DFT results

Calculations on the Hf2CuGe4 (061) surface [Cmcm] with r2SCAN meta-GGA yield a surface energy of 1.35 J/m2. With r2SCAN meta-GGA, we obtain for the Ga5As3Te3 (13-1) surface [Cm] (remark: may be polar) a surface energy of 0.56 J/m2. With r2SCAN0, we obtain for Ba7Sr8LaO16 [R-3m] a calculated band gap of 0.00 eV. With r2SCAN meta-GGA, we obtain for the (10-1) surface of Rh4SiAs3 [Pm] a surface energy of 1.25 J/m2. Calculations on ZrGeTe4 [Cmc2_1] with rev-vdW-DF2 yield a volume of 29.6 Å³/atom. Experiment gives it a volume of 29.04 Å³/atom (150 K, diffraction). With r2SCAN meta-GGA, we obtain for interstitial N in TaRu3 [P-6m2] a binding energy of one added N atom of 0.94 eV, a volume that one added N atom takes up of 6.0 Å³ and a change of the cell's net moment with one N atom added of 0.00 μB. Calculations on Sr2As2O7 [C2/m] with HSE06 hybrid DFT yield a calculated least direct gap of 5.61 eV. Calculations on Cr on Ga's site in zinc-blende GaAs [F-43m] with the study of a defect in HSE06 (with r2SCAN's lattice and size correction) yield a defect's donor level by HSE06, below the conduction-band bottom of 1.28 eV, a defect's acceptor level by HSE06, above the valence-band top of 0.73 eV and a defect's deepest level by HSE06, from the nearer band edge of 0.62 eV.